First-principles data

According to PBE+D3(BJ), 3R-molybdenum(IV) sulfide (-2% biaxial strain in the (0001) plane) has a unit cell dimension a of 3.089 Å, a c of 18.16 Å, a D$_{calc}$ of 5.316 g cm⁻³, an average nearest-neighbour interatomic distance of 2.386 Å, a distance from sulfur to the closest atom in its first coordination shell of 2.385 Å and a longest S–neighbour distance in the first coordination sphere of 2.387 Å. As measured, unstrained MoS2 (3-layer polytype, R3m) has a = 3.17, c = 18.38 Å. As measured, unstrained MoS2 (3R, R3m) has a density of 5.0098 g/cm³ (single crystal).
At the DFT (PBEsol) level, CHfNTi (P4/mmm, #123) shows an enthalpy of formation of -1.49 eV/atom.
According to mBJ, CoF$_4$Ni (Cmmm, #65) (+2.4% biaxial strain in the (001) plane) has a net spin moment of 0.17 μB/atom.
According to LAK, W6CdSiSe6 (P-6) (remark: doubtful: it includes the strain energy of another functional's geometry) has an enthalpy of formation of 0.05 eV/atom.
According to revPBE+D3(BJ), CSi$_5$Sn$_2$ (Cmm2, #35) (-0.75% uniaxial strain along [010]) has a volume per atom of 19.7 Å³ per atom.
At the DFT (PBE) level, Ge$_5$Si$_3$ (P3m1, #156) shows a calculated lowest direct band-gap energy E$_{dir}$ of 0.326 eV.
At the DFT (PBE) level, MoSe$_4$W (P-6m2, #187) shows a calculated VBM–CBM gap of 0.79 eV. Measurements on Mo0.5W0.5Se2 (monolayer, P63/mmc) find an optical gap of 1.57 eV (monolayer, 300 K, photoluminescence).
At the PBE+U level, V2Co2O3F9 (C2) shows a maximum site-projected spin moment of 3.070 Bohr magnetons.
At the HSE06@PBE level, cesium hexafluorobismuthate (CsBiF$_6$) (R-3, #148) (+1.8% shear strain between [1-100] and [0001]) shows a calculated lowest direct band-gap energy E$_{dir}$ of 5.069 eV.
According to DFT (r2SCAN), C$_4$TaZr$_5$ (P3m1, #156) (at 1.5 GPa) has a ΔV/V of -1.030 %.
At the TPSS level, Al$_2$As$_2$InP (I-4m2, #119) (at 2 GPa) shows a hole effective mass (harmonic mean over directions) of 0.232 m₀.
According to r2SCAN+D3(BJ), TaTe2 (Pnma) has a D$_{calc}$ of 9.081 g cm⁻³, an average nearest-neighbour interatomic distance of 2.786 Å, a unit cell dimension a of 6.678 Å, a b of 3.554 Å, a c of 13.44 Å and a ⟨d$_{NN}$⟩ (Ta site, 8-fold coordination) of 2.872 Å. Experimentally, TaTe2 (phase not stated) has a density of 9.4 g/cm³ (monoclinic).
At the PBE+D3(BJ) level, AsBi$_2$ClSc$_2$ (P3m1, #156) shows an enthalpy of formation of -0.65 eV/atom.
At the optB86b-vdW level, Al$_3$AsP$_2$ (Cm, #8) (remark: doubtful: it includes the strain energy of another functional's geometry) shows a ΔE vs. Imm2 order of 1.904 meV per atom.
According to MACE-MPA-0+D3(BJ) (machine-learned potential), CdMgSSe (R3m, #160) has a minimum optical phonon frequency ω$_{min}$ at the Γ point (imaginary modes negative) of 41.73 cm^-1.
At the DFT (PBEsol) level, GaIn$_2$P$_3$ (Imm2, #44) (+6.75% shear strain between [010] and [001]) shows a calculated VBM–CBM gap of 0.60 eV.
At the DFT (r2SCAN) level, TaNbP2 (Cm) shows a volume per atom of 15.8 Å³ per atom.
According to PBE+U, MgCo3V4O12 (C2/m) has an enthalpy of formation of -2.09 eV/atom.
At the DFT (LDA) level, Al$_2$NP (R3m, #160) (+1% uniaxial strain along [11-20]) shows a volume per atom of 14.7 Å³ per atom.
According to PBE+D3, Mg3PAs (Pmm2) (+3% biaxial strain in the (001) plane, other dimensions held) has an E$_{strain}$ of 16.20 meV per atom and a mean in-plane normal stress in the tension-positive convention of 3.489 GPa.
According to PBE+D3(BJ), IIn$_2$N (R3m, #160) has an enthalpy of formation of 0.05 eV/atom.
At the PET-OMat-S+D3(BJ) (machine-learned potential) level, α-Si3N4 (P31c) shows a volume per atom of 10.5 Å³ per atom. Experiment gives it a volume of 10.49 Å³/atom (diffraction).
According to MS2, gamma-titanium aluminide has a volume per atom of 16.0 Å³ per atom.
According to DFT (PBE), Heusler MnPd$_2$Sb has a density of electronic states g(E) within roughly 0.2 eV on either side of the Fermi level of 0.421 states/eV per atom, an avg. Fermi velocity v$_F$ of 5.556 10⁵ m/s, a spin polarization near E$_F$ of -17.58 %, a maximum site-projected spin moment of 3.989 Bohr magnetons, an intraband plasma frequency ω$_p$ (isotropic average) of 4.943 eV and a ρ$_{0λ}$ averaged over transport directions of 14.14 10⁻¹⁶ Ω m². Experimentally, it has an ordered moment of 4.4 μB (for Mn, magnetic and neutron diffraction study).